Computed values

Experiment gives TiRu (Pm-3m) a = 3.06 Å. Within DFT (PBE), B2 TiRu (#221) is found to have a unit cell dimension a of 3.080 angstrom.
Within DFT (r2SCAN), arsenic at the germanium position (As$_{Ge}$) (site 2 of 5) in Ge$_{5}$Si$_{3}$ (#156) (1 of 20 replaced) is found to have a substitution energy of 0.55 eV.